DFT results

At the PBEsol level, Ni₆Si₂B [P-62m, No. 189] shows a theoretical E_g of 0.00 eV.

At the r2SCAN level, Zr₄InGe₇ [Pmm2, No. 25] shows a theoretical E_g of 0.00 eV.

According to Meep, on r2SCAN, L21 Fe₂CrAl has an extinction ratio of the wire-grid polariser at a wavelength of 248 nm of 24.1 dB and a wire-grid polarizer transmittance at 248 nm of 46 %.

At the r2SCAN+rVV10 level, ordered Cd₀.₅Zn₀.₅S [P-4m2, No. 115] shows a maximum directional lattice thermal conductivity at 300 K from the Boltzmann transport equation with r2SCAN of 13.99 W m⁻¹ K⁻¹.

At the r2SCAN level, NaIrIn₅(113) surface [P4/mmm, No. 123] shows a work function φ of 3.88 eV.

According to r2SCAN, B2 PdAl(221) surface has a work function φ of 4.61 eV.

According to r2SCAN, Sr₈Bi₄H₂O(110) surface [I4/mmm, No. 139] has a surface energy of 0.59 J/m².

According to r2SCAN, NdBiO3 [R3c] has a mean atomic volume of 16.9 Å³ per atom.

According to r2SCAN, ilmenite NiTiO₃ has a density ρ of 5.13 g/cm3, an energy relative to competing phases of -7 meV atom⁻¹ and a cohesive energy of the solid of 6.05 eV atom⁻¹. When it is measured, the density is 5 g/cm³ (hexagonal, 298 K).

According to Boltzmann equation in the hybrid HSE06, with Sr's mass set to 9, SrY₂O₄ [Pnma, No. 62] (temperature: 300, mass of: Sr, mass: 9.0) has an average κ_L at 300 K (HSE06 BTE, one element's mass modified) of 5.20 W m⁻¹ K⁻¹, a lattice thermal conductivity along the most conductive direction at 300 K from the Boltzmann transport equation (HSE06, atomic mass of one element changed) of 9.04 W m⁻¹ K⁻¹, a lattice thermal conductivity along the least conductive direction at 300 K (BTE, HSE06, atomic mass of one element changed) of 3.19 W m⁻¹ K⁻¹, a HSE06 BTE anisotropy factor of κ_lat (max/min over directions) at T = 300 K with the mass of one atomic species changed of 2.83, an average isotopically pure lattice thermal conductivity at 300 K (BTE, HSE06, atomic mass of one element changed) of 5.20 W m⁻¹ K⁻¹ and an average phonon linewidth-to-frequency ratio at 300 K from the HSE06 Boltzmann transport equation with the mass of one element altered of 2.40 %.

At the strained cells' stresses (r2SCAN) level, cubic In₂Ge₂O₇ shows an AMSET input longitudinal modulus of 359 GPa.

At the r2SCAN level, 4H-ZnS shows a r2SCAN phonon thermal conductivity in the a direction at 300 K from Boltzmann transport theory of 31.36 W m⁻¹ K⁻¹, a lattice thermal conductivity along the b axis at 300 K (BTE, r2SCAN) of 31.36 W m⁻¹ K⁻¹, a lattice thermal conductivity along the c axis at 300 K (BTE, r2SCAN) of 29.92 W m⁻¹ K⁻¹, a cutoff MFP giving half of the total lattice thermal conductivity at 300 K by the BTE with the r2SCAN meta-GGA of 331.5 nm, a Tr(κ_L)/3 of the isotopically pure material at 300 K (BTE, r2SCAN functional) of 33.49 W m⁻¹ K⁻¹ and a r2SCAN BTE 4ph share of heat-carrying phonon scattering at T = 300 K of 18.0 %. Measurements on ZnS (wurtzite, P63mc) find a thermal conductivity of 27 W/(m K) (in the basal plane). Measurements on ZnS (zincblende, F-43m) find a thermal conductivity of 26.4 W/(m K) (273 K, natural mineral).

At the r2SCAN level, RuIn₃ [P4₂/mnm, No. 136] shows a r2SCAN phonon thermal conductivity in the a direction at 300 K from Boltzmann transport theory of 3.99 W m⁻¹ K⁻¹, a lattice thermal conductivity along the b axis at 300 K (BTE, r2SCAN) of 3.99 W m⁻¹ K⁻¹, a lattice thermal conductivity along the c axis at 300 K (BTE, r2SCAN) of 3.33 W m⁻¹ K⁻¹, a cutoff MFP giving half of the total lattice thermal conductivity at 300 K by the BTE with the r2SCAN meta-GGA of 49.2 nm, a Tr(κ_L)/3 of the isotopically pure material at 300 K (BTE, r2SCAN functional) of 3.79 W m⁻¹ K⁻¹ and a r2SCAN BTE 4ph share of heat-carrying phonon scattering at T = 300 K of 6.5 %. As measured, it has a thermal conductivity of 2 W/(m K) (polycrystal, 290 K, steady state).

According to r2SCAN+rVV10, tetradymite (Bi₂Te₂S) [R-3m, No. 166] has a ΔH_f of -0.34 eV atom⁻¹.

According to at 0 K, r2SCAN, BeAl₂SiN₄ [Pc, No. 7] has a largest clamped electro-optic coefficient of 1.78 pm/V, a highest ratio of constant-strain n³r to relative permittivity along the field of 1.73 pm/V and a clamped n³r along the optimal direction of 16.1 pm/V.

According to r2SCAN+rVV10, the (011) surface of LuWN2 [Pnma] has a work function φ of 2.72 eV.